Simulation summary

tetragonal ordered Ba0.5Sr0.5Mn2As2 [P4/mmm, tetragonal] by r²SCAN → magnetic moment 0.00 μB per atom
trigonal Nb6Ni7Ga6 [P3m1, trigonal] by PBE → density 7.87 g/cm³, energy above competing phases 23 meV/atom, cohesive energy 5.14 eV/atom, states at Fermi level 0.18 per eV per atom
monoclinic Rb6AlSb3 [P2_1/m, monoclinic] by r²SCAN+rVV10 → bulk modulus 16 GPa
Cs2HfTe3 [C2/c], no spin by PBE → volume 46.7 Å³ per atom
trigonal manganese fluorosilicate [P-31c, trigonal] by r²SCAN+U → volume 11.6 Å³ per atom
cryolite-type sodium hexafluoroscandate by r²SCAN → density 2.93 g/cm³, cohesive energy 4.77 eV/atom; vs lab value: density 2.87 g/cm³ (β, X-ray density, X-ray diffraction)
orthorhombic AlRhSe3 [Pna2_1, orthorhombic] by HSE06 → computed least direct gap 1.24 eV
HgS [Pnma] by r²SCAN+rVV10 → volume 24.4 Å³ per atom; vs lab value: HgS (F-43m): volume 25.05 Å³/atom (diffraction)